Computed values

According to SevenNet-l3i5 (machine-learned potential), AgPbAs (silver lead arsenide) [P42/mmc] (at 6 GPa) has a softest optical mode frequency at q = 0 (negative if unstable) of -54.40 cm⁻¹.

According to rev-vdW-DF2, anatase-type ZrO2 [I41/amd] has a softest optical mode frequency at q = 0 (negative if unstable) of 150.7 cm⁻¹.

At the GGA-PBE level, delta′-NbN (+1% uniaxial strain along [0001]) shows a softest optical mode frequency at q = 0 (negative if unstable) of 167.0 cm⁻¹.

According to GGA-PBEsol, TlIn2P3 (thallium indium phosphide) [P3m1] (+1.5% uniaxial strain along [1-100]) has a softest optical mode frequency at q = 0 (negative if unstable) of 37.40 cm⁻¹.

Measurements on unstrained SiC (3C, F-43m) find an electronic permittivity of 6.52 (300 K). Measurements on unstrained SiC (β, F-43m) find a refractive index of 2.6525 (at 589 nm). At the GGA-PBEsol level, 3C-SiC [F-43m] (-3% biaxial strain in the (110) plane) shows a softest optical mode frequency at q = 0 (negative if unstable) of 811.2 cm⁻¹, an average high-frequency dielectric constant of 6.979 and a n_∞ (orientational average) of 2.642.

According to rigid-ion Morse (force field), Cu2O (copper oxide) [Pn-3m] (+0.75% uniaxial strain along [001]) has a softest optical mode frequency at q = 0 (negative if unstable) of -34.35 cm⁻¹.

At the CHGNet 0.3.0 (machine-learned potential) level, La2RuAlO6 (lanthanum ruthenium aluminum oxide) [P4/mmm] shows a softest optical mode frequency at q = 0 (negative if unstable) of -240.8 cm⁻¹.

At the PET-OMat-S (machine-learned potential) level, wurtzite Si0.5Ge0.5 shows a softest optical mode frequency at q = 0 (negative if unstable) of 71.72 cm⁻¹.

At the GGA-PBEsol level, ordered Sb2Se0.5S2.5 [P21/m] shows a softest optical mode frequency at q = 0 (negative if unstable) of 20.25 cm⁻¹.

At the GGA-PBE level, CaSi2 (calcium silicide) [P-3m1] (on the lattice of BaSi2) (remark: doubtful: differences from other cells or methods may come from unequal k-meshes, smearings or other settings) shows a softest optical mode frequency at q = 0 (negative if unstable) of 111.0 cm⁻¹.

At the GGA-PBE level, ordered In0.5Ga0.5Sb [P3m1] shows a softest optical mode frequency at q = 0 (negative if unstable) of 32.81 cm⁻¹.

According to EAM (force field), the Fe-Co-Ni compound FeCo2Ni [I4/mmm] has a softest optical mode frequency at q = 0 (negative if unstable) of 193.3 cm⁻¹.

According to GFN1-xTB (tight binding), hexagonal-diamond Ge has a softest optical mode frequency at q = 0 (negative if unstable) of 48.75 cm⁻¹.

At the GGA-PBEsol level, ordered AlAs0.25Sb0.75 [R3m] (+3% biaxial strain in the (0001) plane) shows a softest optical mode frequency at q = 0 (negative if unstable) of 42.84 cm⁻¹.

At the PET-OMat-S+D3(BJ) (machine-learned potential) level, Cd4PTe2Br [Pmm2] shows a softest optical mode frequency at q = 0 (negative if unstable) of 25.30 cm⁻¹.

At the MACE-MPA-0 (machine-learned potential) level, ordered KCl0.5I0.5 [R-3m] shows a softest optical mode frequency at q = 0 (negative if unstable) of 63.04 cm⁻¹.

As measured, MgSiP2 (I-42d) has an electronic permittivity of 7.423 (single crystal, in the basal plane, ellipsometry). According to GGA-PBEsol, MgSiP2 [Pna21] has a softest optical mode frequency at q = 0 (negative if unstable) of 85.54 cm⁻¹, an average high-frequency dielectric constant of 8.830 and a n_∞ (orientational average) of 2.971.

According to PET-OMat-S (machine-learned potential), AuSnTeSe [R3m] has a softest optical mode frequency at q = 0 (negative if unstable) of 64.14 cm⁻¹.

According to Stillinger-Weber (force field), Cd6S3Se2Te [P31m] has a softest optical mode frequency at q = 0 (negative if unstable) of 79.46 cm⁻¹.

According to PET-OMAD-S (machine-learned potential), an atomically thin sheet of HfS2 (hafnium sulfide) has a softest optical mode frequency at q = 0 (negative if unstable) of 136.7 cm⁻¹.

Measurements on unstrained AlAs (zincblende, F-43m) find an electronic permittivity of 8.16. According to GGA-PBEsol, wurtzite AlAs [P63mc] (+3% shear strain between [0001] and [11-20]) has a softest optical mode frequency at q = 0 (negative if unstable) of 66.96 cm⁻¹ and an average high-frequency dielectric constant of 9.605.

At the CHGNet 0.3.0 (machine-learned potential) level, SnWO5 (tin tungsten oxide) [I4mm] shows a softest optical mode frequency at q = 0 (negative if unstable) of -90.40 cm⁻¹.

According to GFN1-xTB (tight binding), cubic GaP (-3% biaxial strain in the (001) plane) has a softest optical mode frequency at q = 0 (negative if unstable) of 316.6 cm⁻¹.

At the MACE-MPA-0 (machine-learned potential) level, ordered In0.75Ga0.25P [Cm] shows a softest optical mode frequency at q = 0 (negative if unstable) of 58.46 cm⁻¹.

According to PET-OMat-S (machine-learned potential), the Li-Au-Cu-Tl compound LiAuCuTl [F-43m] has a softest optical mode frequency at q = 0 (negative if unstable) of 73.40 cm⁻¹.

According to r2SCAN+rVV10, PbCdI4 (lead cadmium iodide) [P3m1] (+3.6% biaxial strain in the (0001) plane) has a softest optical mode frequency at q = 0 (negative if unstable) of 16.40 cm⁻¹.

According to Tersoff (force field), ordered Ge0.75Si0.25 [R-3m] (+1.5% biaxial strain in the (0001) plane, other dimensions held) has a softest optical mode frequency at q = 0 (negative if unstable) of 74.91 cm⁻¹.

According to GGA-PBE, Cd2AsBr [P3m1] (on the lattice of Cd2AsCl) has a softest optical mode frequency at q = 0 (negative if unstable) of 27.67 cm⁻¹.

At the GGA-PBE level, a sheet of ZrSeTe shows a softest optical mode frequency at q = 0 (negative if unstable) of 65.98 cm⁻¹.

At the GGA-PBEsol level, HgCd4S5 [R3m] shows a softest optical mode frequency at q = 0 (negative if unstable) of 22.71 cm⁻¹.

At the GGA-PBEsol level, ScNbO4 [P-4m2] shows a softest optical mode frequency at q = 0 (negative if unstable) of -142.4 cm⁻¹.

When unstrained HgGa2S4 (I-4) is measured, the refractive index is 2.38 (at 10400 nm, in the basal plane, 298 K). At the GGA-PBEsol level, defect chalcopyrite HgGa2S4 (+1.5% biaxial strain in the (001) plane, other dimensions held) shows a softest optical mode frequency at q = 0 (negative if unstable) of 55.87 cm⁻¹, an average high-frequency dielectric constant of 6.833 and a n_∞ (orientational average) of 2.614.